Calculated properties

Q: What does r²SCAN give for the (001) monoclinic V₆Cu₇Al surface (C2/m, no. 12)?
A: The work function is 4.25 eV.

Task: estimate the r²SCAN result for the (110) cubic Hf₂RePt surface (Fm-3m, no. 225).
Answer: work function 4.38 eV

Q: What does r²SCAN give for the (041) orthorhombic CaNiZn₂ surface (Cmcm, no. 63) (no spin)?
A: The work function is 3.48 eV.

Task: estimate the r²SCAN result for the (105) orthorhombic Sc₃GeSe₂ surface (Immm, no. 71).
Answer: work function 3.28 eV

Task: estimate the r²SCAN result for the (107) surface of TiW4 (I4/mmm).
Answer: work function 4.48 eV

Task: estimate the r²SCAN result for the (102) tetragonal Ba₅Ge₃ surface (I4/mcm, no. 140).
Answer: work function 2.36 eV

Task: estimate the r²SCAN result for the (20-25) rhombohedral Y₄AgSi₃As₂ surface (R-3m, no. 166).
Answer: work function 3.83 eV

Q: What does r²SCAN give for the (10-16) hexagonal ScNb₂AlB₄ surface (P6₃/mmc, no. 194)?
A: The work function is 4.10 eV.

Task: estimate the r2SCAN+rVV10 result for the (211) orthorhombic LiBi₃O₈ surface (Immm, no. 71).
Answer: work function 5.57 eV

Task: estimate the r²SCAN result for a (111) slab of cubic Rh (rhodium) (Fm-3m, no. 225).
Answer: work function 5.13 eV
Experiment gives it a work function of 5.4 eV (fcc, (111) face).

Task: estimate the r²SCAN result for the (010) surface of LaNi2Zn3 (Amm2) (no spin).
Answer: work function 3.69 eV

Task: estimate the r²SCAN result for the (213) tetragonal ZrGa₂Al surface (I4/mmm, no. 139).
Answer: work function 3.93 eV

Q: What does r²SCAN give for the (112) tetragonal ZrNbGe surface (P4/nmm, no. 129)?
A: The work function is 3.80 eV.

Task: estimate the r²SCAN result for the (111) orthorhombic CaLaGe₃ surface (Fmmm, no. 69).
Answer: work function 3.38 eV

Task: estimate the r²SCAN result for the (10-1) surface of CrAl2C2 (C2).
Answer: work function 5.08 eV

Task: estimate the r²SCAN result for the (10-1) monoclinic Zr₆C₅N surface (C2/m, no. 12).
Answer: work function 3.53 eV

Task: estimate the r²SCAN result for the (010) monoclinic Hf₅NbC₅ surface (C2/m, no. 12).
Answer: work function 3.38 eV

Q: What does r²SCAN give for a (01-11) slab of trigonal Y₂C (diyttrium carbide) (P-3m1, no. 164)?
A: The work function is 3.00 eV.
In experiments on Y2C (R-3m), the work function is 2.9 eV (polycrystal, photoelectron spectroscopy).

Task: estimate the r²SCAN result for the (041) orthorhombic GdNi₄Al surface (Cmmm, no. 65).
Answer: work function 3.92 eV

Task: estimate the r2SCAN+rVV10 result for the (001) surface of Ta2NbTe2 (I4/mmm).
Answer: work function 3.83 eV

Task: estimate the r²SCAN result for the (001) surface of Hf2OsBi (P4/mmm).
Answer: work function 4.24 eV

Task: estimate the r2SCAN+D4 result for the (10-14) surface of CuBi2Sb2 (R-3m).
Answer: work function 3.97 eV

Q: What does PBEsol give for the (100) surface of La3BC2N (Cmcm)?
A: The work function is 2.27 eV.

Q: What does PBEsol give for the (110) tetragonal Ir₃PtP₂ surface (I4₁md, no. 109)?
A: The work function is 5.24 eV.

Task: estimate the r²SCAN result for the (0001) surface of KW19N30 (P-62m).
Answer: work function 2.64 eV

Task: estimate the r2SCAN+rVV10 result for the (0001) surface of Mo2N3 (P63/mmc).
Answer: work function 7.09 eV

Task: estimate the r²SCAN result for the (11-22) surface of Nb2Co3Al (P63/mmc).
Answer: work function 4.32 eV

Task: estimate the r²SCAN result for the (10-12) hexagonal La₂Y₃Si₃C surface (P6₃/mcm, no. 193).
Answer: work function 3.01 eV

Task: estimate the r2SCAN+rVV10 result for the (001) surface of Ba4MnRh4Cu (P2/m).
Answer: work function 2.38 eV

Q: What does r²SCAN give for the (10-14) surface of MgCu3 (R-3m)?
A: The work function is 3.90 eV.

Task: estimate the r2SCAN+rVV10 result for the (100) monoclinic W₃Te₂Se₄ surface (C2/m, no. 12).
Answer: work function 4.91 eV

Q: What does r²SCAN give for the (001) orthorhombic Ta₂GeB₂ surface (Pmmn, no. 59)?
A: The work function is 4.32 eV.